compound  symmetry  case  theory  remark  result  lab value
BaInSnH  P3m1, #156  Ga incorporated on the In sublattice, 25% Ga doping  DFT (PBEsol)  -  calculated largest spacing between adjacent energy levels near the Fermi level 0.281 eV; calculated highest occupied to lowest unoccupied eigenvalue gap 0.281 eV  -
GaS  R-3m  Te substituting for Ga, 1 in 14  r2SCAN+rVV10  -  calculated largest spacing between adjacent energy levels near the Fermi level 0.689 eV; calculated highest occupied to lowest unoccupied eigenvalue gap 0.000 eV  GaS (3-layer polytype, R-3m): band gap 2.55 eV (film, room-temperature photoluminescence)
BaC₂  C2/c, #15  Y incorporated on the Ba sublattice, site fraction 1/8  HSE06 hybrid DFT  doubtful: the cell isn't fully relaxed  calculated largest spacing between adjacent energy levels near the Fermi level 2.987 eV; calculated highest occupied to lowest unoccupied eigenvalue gap 0.000 eV  -
Pb4Hf3TiO12  Pm  Al substituting for Pb (site 3 of 3), 1 in 8  DD-r2SCANH  doubtful  calculated largest spacing between adjacent energy levels near the Fermi level 2.378 eV  -
HfSnSi₂O₈  Cmmm, #65  neutral H interstitial, supercell of 48 atoms  HSE06 hybrid DFT  -  calculated largest spacing between adjacent energy levels near the Fermi level 4.531 eV; calculated highest occupied to lowest unoccupied eigenvalue gap 0.000 eV  -
LaLuSc₂Se₆  P3m1, #156  neutral vacancy on the Sc sublattice (site 2 of 2), supercell of 30 atoms  r2SCAN meta-GGA  -  calculated largest spacing between adjacent energy levels near the Fermi level 0.967 eV; calculated highest occupied to lowest unoccupied eigenvalue gap 0.000 eV  -
La4SSe5  Immm  -  DFT-LDA  -  calculated largest spacing between adjacent energy levels near the Fermi level 0.567 eV; calculated highest occupied to lowest unoccupied eigenvalue gap 0.567 eV  -
Na₄FeO₃  Cc, #9  neutral vacancy on the Na sublattice (site 1 of 4), supercell of 32 atoms  optB88-vdW  -  calculated largest spacing between adjacent energy levels near the Fermi level 0.465 eV; calculated highest occupied to lowest unoccupied eigenvalue gap 0.000 eV  -
YInGeS₄  P2₁, #4  Br incorporated on the S sublattice (site 1 of 4), site fraction 1/16  HSE06 hybrid DFT  -  calculated largest spacing between adjacent energy levels near the Fermi level 0.976 eV; calculated highest occupied to lowest unoccupied eigenvalue gap 0.976 eV; total spin moment per cell 1 μB; maximum site-projected spin moment 0.225 μB  -
Cd₄Zn₃Se₂Te₅  R3m, #160  -  AK13  -  calculated largest spacing between adjacent energy levels near the Fermi level 1.574 eV; calculated highest occupied to lowest unoccupied eigenvalue gap 1.574 eV  -
rhombohedral BaTiO3  R3m  Cu substituting for Ti, 1 in 9  HSE06 hybrid DFT  -  calculated largest spacing between adjacent energy levels near the Fermi level 1.897 eV; calculated highest occupied to lowest unoccupied eigenvalue gap 0.000 eV; total spin moment per cell 3 μB; maximum site-projected spin moment 0.992 μB  BaTiO3 (P4mm): band gap 3.3 eV (n-type)
Y₂Si₂O₇  P2₁/m, #11  Bi incorporated on the Si sublattice (site 1 of 2), site fraction 1/8  SCAN+rVV10  -  calculated largest spacing between adjacent energy levels near the Fermi level 3.620 eV; calculated highest occupied to lowest unoccupied eigenvalue gap 0.919 eV  -
Cd₃HgZn₃S₇  R3m, #160  neutral vacancy on the Zn sublattice (site 1 of 3), supercell of 42 atoms  HISS  doubtful: the moment doesn't fit the electron count, so bands are partly filled on this k-mesh  calculated largest spacing between adjacent energy levels near the Fermi level 1.297 eV; calculated highest occupied to lowest unoccupied eigenvalue gap 0.000 eV; total spin moment per cell 1 μB; maximum site-projected spin moment 0.551 μB  -
β-NaFeO2-type MgSiN₂  -  -  HSE06 hybrid DFT  -  calculated largest spacing between adjacent energy levels near the Fermi level 5.553 eV; calculated highest occupied to lowest unoccupied eigenvalue gap 5.553 eV  band gap 5.6 eV (X-ray emission and absorption)
monoclinic ZnWO₄  -  -  vdW-DF3-opt1  -  calculated largest spacing between adjacent energy levels near the Fermi level 2.969 eV; calculated highest occupied to lowest unoccupied eigenvalue gap 2.969 eV  -
Cd₃Zn₄SSe₆  Cm, #8  In incorporated on the Cd sublattice (site 1 of 3), 16.7% In doping  HSE06 hybrid DFT  -  calculated largest spacing between adjacent energy levels near the Fermi level 1.489 eV; calculated highest occupied to lowest unoccupied eigenvalue gap 0.000 eV  -
BeZnS₂  Pna2₁, #33  Al incorporated on the Zn sublattice, site fraction 1/8  HSE06 hybrid DFT  -  calculated largest spacing between adjacent energy levels near the Fermi level 3.964 eV; calculated highest occupied to lowest unoccupied eigenvalue gap 0.000 eV  -
Cd₂HgTe₃  Cc, #9  Al incorporated on the Hg sublattice, site fraction 1/6  HSE06 hybrid DFT  -  calculated largest spacing between adjacent energy levels near the Fermi level 0.969 eV; calculated highest occupied to lowest unoccupied eigenvalue gap 0.000 eV  -
chalcopyrite CuAlSe₂  -  Ag incorporated on the Cu sublattice, 25% Ag doping  HSE06 hybrid DFT  -  calculated largest spacing between adjacent energy levels near the Fermi level 2.225 eV; calculated highest occupied to lowest unoccupied eigenvalue gap 2.225 eV  undoped CuAlSe2 (I-42d): band gap 2.6 eV
MgZnSeTe  R3m  -  GW (G₀W₀@PBEsol)  -  calculated largest spacing between adjacent energy levels near the Fermi level 1.218 eV; calculated highest occupied to lowest unoccupied eigenvalue gap 1.218 eV  -
Te₄O₉  R3̄, #148  -  HSE06 hybrid DFT  -  calculated largest spacing between adjacent energy levels near the Fermi level 3.574 eV; calculated highest occupied to lowest unoccupied eigenvalue gap 3.574 eV  -
Cd₄Hg₂Se₃Te₃  Pm, #6  -  LAK  -  calculated largest spacing between adjacent energy levels near the Fermi level 0.339 eV; calculated highest occupied to lowest unoccupied eigenvalue gap 0.339 eV  -
WMoO₆  Pm, #6  -  DFT-LDA  -  calculated largest spacing between adjacent energy levels near the Fermi level 1.359 eV; calculated highest occupied to lowest unoccupied eigenvalue gap 1.359 eV  -
Mg₂SiO₄  Fd3̄m, #227  -  HLE16  -  calculated largest spacing between adjacent energy levels near the Fermi level 6.008 eV; calculated highest occupied to lowest unoccupied eigenvalue gap 6.008 eV  Mg2SiO4 (forsterite, Pnma): band gap 8.4 eV (single crystal)
Y₄Zr₃O₁₂  P1̄, #2  vanadium incorporated on the Zr sublattice (site 2 of 2), site fraction 1/6  HSE06 hybrid DFT  -  calculated largest spacing between adjacent energy levels near the Fermi level 3.209 eV; calculated highest occupied to lowest unoccupied eigenvalue gap 3.209 eV; total spin moment per cell 1 μB; maximum site-projected spin moment 0.831 μB  -
orthorhombic Ba2SiO4  Pnma  -  optB88-vdW  -  calculated largest spacing between adjacent energy levels near the Fermi level 4.918 eV; calculated highest occupied to lowest unoccupied eigenvalue gap 4.918 eV  -
orthorhombic perovskite KNbO₃  -  S incorporated on the O sublattice (5-fold site), 8.33% S doping  r2SCAN meta-GGA  doubtful: the cells may differ in a second way, such as a distortion that only some of them made, so their differences needn't come from the stated change  calculated largest spacing between adjacent energy levels near the Fermi level 2.238 eV; calculated highest occupied to lowest unoccupied eigenvalue gap 2.238 eV  -
NiWO₄  P2/c, #13  -  PBEsol+U  not the ground state  calculated largest spacing between adjacent energy levels near the Fermi level 2.295 eV; calculated highest occupied to lowest unoccupied eigenvalue gap 2.295 eV  band gap 2.97 eV (wolframite)
NiO  R-3m  S substituting for O, 1 in 14  DFT (PBEsol)  -  calculated largest spacing between adjacent energy levels near the Fermi level 0.450 eV; calculated highest occupied to lowest unoccupied eigenvalue gap 0.450 eV  undoped NiO (R-3m): band gap 4.0 eV (powder, O K-edge x-ray emission and absorption)
CsFeGaF₆  P312, #149  neutral Ga interstitial, supercell of 27 atoms  r2SCAN meta-GGA  doubtful: the moment doesn't fit the electron count, so bands are partly filled on this k-mesh  calculated largest spacing between adjacent energy levels near the Fermi level 1.959 eV; calculated highest occupied to lowest unoccupied eigenvalue gap 0.000 eV  -
HgZnSTe  P6₃mc, #186  -  HSE06 hybrid DFT  -  calculated largest spacing between adjacent energy levels near the Fermi level 0.605 eV; calculated highest occupied to lowest unoccupied eigenvalue gap 0.605 eV  -
NaBa3BiO6  R-3c  N substituting for O, 1 in 24  DFT-LDA  doubtful  calculated largest spacing between adjacent energy levels near the Fermi level 1.099 eV  -